Zr2HfC2 (space group P3m1) by PET-OMat-S (machine-learned potential) -> volume 15.7 Å³ per atom
Ni5Hf4Y (space group P4/mmm) by DFT-PBEsol -> energy of formation -0.43 eV per atom
Fe5CoPd4 (space group Cmmm) by EAM (force field) -> lowest optical phonon at the zone centre (negative if imaginary) 94.53 cm⁻¹
C5FeO5 (space group C2/c), -1% equibiaxial strain in (001) by HSE06+D3 -> lattice constant a 11.62 Å, lattice constant b 6.677 Å, lattice constant c 9.386 Å, density 1.877 g/cm³, mean distance to the nearest neighbour 1.202 Å, shortest distance from Fe to its first shell of neighbours 1.782 Å [observed: C5FeO5 (C2/c): a = 11.71, b = 6.8, c = 9.28 Å (X-ray diffraction, on the paper's own axes)]
Sc3Rh2Pt (space group P4/mmm), -3% biaxial strain in the (001) plane by LDA (VWN) (remark: doubtful: the k-mesh, or the interpolation on it, may be too coarse) -> density of states within about 0.2 eV of the Fermi level 0.416 states/eV per atom
Au3CuMn2 (space group Cmmm), shear strain of +3.6% between the [001] and [100] directions by DFT (r2SCAN) -> net moment 0.00 μB per atom
Ti2N2Se (space group P-3m1), constrained to the Ti2N2S lattice by r2SCAN+D3(BJ) -> density of states within about 0.2 eV of the Fermi level 0.087 states/eV per atom
Sb4SSeTe4, two-dimensional crystal, uniaxial Δa/a_0 = +1%, with a the shortest lattice vector by revTPSS (remark: doubtful) -> electron affinity 4.21 eV
Ta2CoB2 (space group Immm) by DFT (LDA) (remark: doubtful: it includes the strain energy of another functional's geometry) -> energy of formation -0.74 eV per atom
Ga5InAsSb5 (space group P3m1), ε_[0001] = +2.4%, uniaxial by hybrid DFT (HSE06) -> calculated smallest direct gap 0.422 eV
FeSbO4 (space group I41md), AFM, alternating (001) planes by DFT-PBEsol -> net moment 0.00 μB per atom
SrHOCl (space group P63mc), +2.25% biaxial strain in the (11-20) plane by hybrid DFT (HSE06) -> calculated band gap 6.41 eV
FeSi2 (space group Fm-3m), +0.5% equibiaxial strain in (111) by hybrid DFT (HSE06) -> density of states within about 0.2 eV of the Fermi level 0.601 states/eV per atom, mean Fermi velocity 6.717 10⁵ m/s
BiAsSe3 (space group P21/m) by SCAN+rVV10 -> energy of formation -0.17 eV per atom
In6P3AsSb2 (space group P3m1) by DFT (LDA) -> volume 27.9 Å³ per atom
Cd2Pb2SSe3 (space group P3m1) by DFT-PBEsol -> volume 31.7 Å³ per atom
TiSiC2 (space group Pmc21) by DFT (r2SCAN) -> density 3.623 g/cm³, mean distance to the nearest neighbour 1.909 Å, lattice constant a 3.233 Å, lattice constant b 5.875 Å, lattice constant c 4.824 Å, mean distance from the Ti site to its 4 nearest neighbours 2.052 Å
In2Au2S3Te (space group C2) by hybrid DFT (HSE06) -> mean electron mass 0.31 electron masses
SnPb5S6 (space group P2/m), P = 4.5 GPa by BEEF-vdW (remark: doubtful: the gap is so narrow that the bands may be crossed or inverted) -> calculated band gap 0.13 eV
CuMg2O2Cl2 (space group I4/mmm) by LAK (remark: doubtful: it includes the strain energy of another functional's geometry) -> energy of formation -1.66 eV per atom
AlNiLa (space group P-6m2) by DFT (r2SCAN) -> density 5.644 g/cm³, mean distance to the nearest neighbour 2.730 Å, lattice constant a 4.297 Å, lattice constant c 4.132 Å, mean distance from the Ni site to its 3 nearest neighbours 2.481 Å
Zr8Co2N (space group C2/m) by MS1 (remark: doubtful: it includes the strain energy of another functional's geometry) -> energy of formation -0.49 eV per atom
Sr3Cd2SnGe (space group Imm2) by GAM -> density of states within about 0.4 eV of the Fermi level 0.632 states/eV per atom
CoFeTi2Sb2 (space group R3m) by DFT-PBEsol -> calculated band gap 0.00 eV